Calculated properties

At the HSEsol level, VPt3 in Pmmn shows a calculated band gap of 0.0 eV.
According to DFT-PBEsol, Ti6CoAg in I4/mmm has a calculated band gap of 0.0 eV.
When CdSe (P63mc) is measured, the band gap is 1.7 eV (300 K). At the DD-r2SCANH level, wurtzite CdSe shows a calculated band gap of 1.9 eV.
According to DFT (r2SCAN), Sn2Ge2SeTe3 in Cm (shear strain of +4.5% between the [010] and [001] directions) has a calculated band gap of 0.4 eV.
According to DFT (LDA), PbTiS3 in Pm-3m has a calculated band gap of 0.0 eV.
According to hybrid DFT (HSE06), Co3PtNi2 in P2/m (uniaxially strained by +1.5% along [010]) has a calculated band gap of 0.0 eV.
At the B3LYP level, K2Zr2O5 in C2/m shows a calculated band gap of 5.6 eV.
At the PBEsol+DMFT level, PbMn2F6 in P-31m shows a calculated band gap of 5.8 eV.
According to hybrid DFT (HSE06), InB3N4 in Cm has a calculated band gap of 1.4 eV.
According to GW (G0W0 from PBE), SnGe3Se3Te in Pm (+1.12% shear strain between [010] and [100]) has a calculated band gap of 0.8 eV.
According to HISS, W2Ta3Ni in Cm has a calculated band gap of 0.0 eV.
At the SOGGA level, CaZnAsI in R-3m (shear strain of +1.8% between the [1-100] and [0001] directions) shows a calculated band gap of 0.6 eV.
At the r2SCAN0 level, Hf2Sn3S2Se8 in P3m1 shows a calculated band gap of 2.1 eV.
According to HSE06+D3(BJ), CH7Ga3O in P-1 (under biaxial strain of -3.6% in the (010) plane) has a calculated band gap of 3.6 eV.
According to r2SCANh, BaPdO3 in P63mc (constrained to the CaPdO3 lattice) has a calculated band gap of 2.8 eV.
According to r2SCAN+rVV10, Hf4S in Pm-3m has a calculated band gap of 0.0 eV.
At the DFT (r2SCAN) level, Y4SeS4 in C2/m shows a calculated band gap of 0.0 eV.
According to HSE03, NbW2Mo8 in C2/m (under biaxial strain of -0.8% in the (010) plane) has a calculated band gap of 0.0 eV.
At the mBEEF level, C6H7FO3 in P1 (at 4 GPa) shows a calculated band gap of 5.7 eV.
According to MGGAC, Sc4SiGeO10 in I-4m2 (+3% shear strain between [110] and [001]) has a calculated band gap of 3.6 eV.
According to LAK, Sn3Te4 in R-3m (under biaxial strain of +1.5% in the (0001) plane) has a calculated band gap of 0.0 eV.
As measured, unstrained YFe2Ge2 (I4/mmm) has a band gap of 0 eV (a metal, no gap). According to r2SCAN+rVV10, YFe2Ge2 in I4/mmm (constrained to the YPt2Ge2 lattice) has a calculated band gap of 0.0 eV.
At the optPBE-vdW level, Fe2CoMn3 in P2/m (remark: not the ground state; doubtful) shows a calculated band gap of 0.0 eV.
According to OFR2, Cu3Se2 in R32 (P = 4 GPa) has a calculated band gap of 0.0 eV.